compound	symmetry	case	expt.	theory	remark	result
Hf$_3$C$_2$F	P$\bar{3}$m1, no. 164	cell parameters taken from Hf$_3$C$_2$N	-	HSE06	-	calculated bandgap 0.00 eV
Ta$_2$CaSrBa$_2$O$_9$	P$\bar{3}$m1, no. 164	-	-	r2SCAN	-	calculated bandgap 3.84 eV
Al$_3$AsSb$_2$	Imm2, no. 44	under 1.5 GPa pressure	-	PBEsol	-	calculated lowest direct band-gap energy E$_{dir}$ 1.001 eV
ordered Cd$_{0.5}$Zn$_{0.5}$S$_{0.5}$Se$_{0.5}$	Pmm2, no. 25	-	-	PBEsol on HSE06 bands+SOC	-	directionally averaged electron mobility at room temperature 515.7 cm² V⁻¹ s⁻¹; electron mobility at room temperature averaged over directions in the strained plane 517.0 cm² V⁻¹ s⁻¹; μ$_e$ at room temperature (⊥ strained plane) 513.0 cm² V⁻¹ s⁻¹; direction-averaged hole drift mobility at room temperature 62.53 cm² V⁻¹ s⁻¹; in-plane averaged hole mobility μ$_h$ (strained plane, T = 300 K) 72.45 cm² V⁻¹ s⁻¹; component of the hole mobility tensor normal to the strained plane at room temperature 42.69 cm² V⁻¹ s⁻¹
TaTiHfNb3Si4	Pm	-	-	PBEsol	-	volume 15.7 Å3/atom
NbRuCu2	P4/mmm	-	-	PBEsol	-	formation enthalpy 0.00 eV/atom
ordered Mg$_{0.5}$Zn$_{0.5}$SnP$_{1.5}$Sb$_{0.5}$	P1, no. 1	-	-	PET-OMAD-S (machine-learned potential)	-	volume 25.4 Å3/atom
PbSc	Cmcm, no. 63	-	-	N12	-	lowest ω$_{opt}$(Γ) (< 0 if imaginary) 33.75 cm-1
PbCdK$_2$O$_4$	P2/m, no. 10	-	-	HSE06	-	calculated bandgap 2.24 eV
AlKSe$_2$O$_8$	C2/m, no. 12	-	-	HSE06	-	calculated lowest direct band-gap energy E$_{dir}$ 5.703 eV
PtRu$_2$Nb	C2/m, no. 12	-	-	r2SCAN	-	DOS within ~0.4 eV of E$_F$ 0.681 states/eV per atom
HgHfF6	R-3	-	-	HSE06	-	calculated bandgap 5.81 eV
SrMgSi	P42/mmc	-	-	PBEsol	-	volume 29.2 Å3/atom
BiCaAsO$_6$	P312, no. 149	(11$\bar{2}$0) biaxial strain, ε = -1%	-	PBEsol	-	ε$_s$ 12.1
NiLaCa	Cmcm, no. 63	-	-	SevenNet-l3i5 (machine-learned potential)	-	formation enthalpy -0.26 eV/atom
AlGa3Sb3As	Pm	-	-	PBEsol	-	compression modulus 55 GPa
W2TiC2Si	Cm	-	-	SevenNet-l3i5 (machine-learned potential)	doubtful: it relaxed to a cell whose proportions differ from the given one's by over 8%; without LO-TO splitting	ω$_{max}$(Γ) 680 cm-1
PtMn$_3$C	P$\bar{4}$m2, no. 115	-	-	PBEsol	-	D$_{calc}$ 10.97 g/cc; nearest-neighbor distance averaged over all atoms 2.062 Å; lattice parameter along the a axis 3.830 Å; c lattice constant 3.836 Å; mean distance d$_{avg}$ of the 6 nearest atoms from the C site 1.918 Å
Ta$_6$C$_5$	C2/m, no. 12	(001) biaxial strain, ε = +1%	-	r2SCAN	-	lowest ω$_{opt}$(Γ) (< 0 if imaginary) 109.0 cm-1
spinel Ti$_2$MgO$_4$	-	+2% axial strain along [001] at fixed cross-section	-	GFN1-xTB (tight binding)	-	DOS within ~0.4 eV of E$_F$ 1.143 states/eV per atom; ΔE vs. the undeformed cell 1.927 meV/atom; axial stress under uniaxial loading (tensile positive) 2.733 GPa
CrB-type VB	Cmcm	-	volume 9.16 Å³/atom (295 K, diffraction)	HISS	-	volume 8.7 Å3/atom
SnSi3	Pmmn	-	-	r2SCAN	-	volume 23.4 Å3/atom
In$_6$PSb$_5$	C222, no. 21	-	-	AM05	doubtful: it includes the strain energy of another functional's geometry	formation enthalpy -0.10 eV/atom
FeMg$_2$H$_6$	Fm$\bar{3}$m, no. 225	under 20 GPa pressure	-	r2SCAN	doubtful	direction-averaged hole mass m$_h$ (harmonic mean) 7.229 m0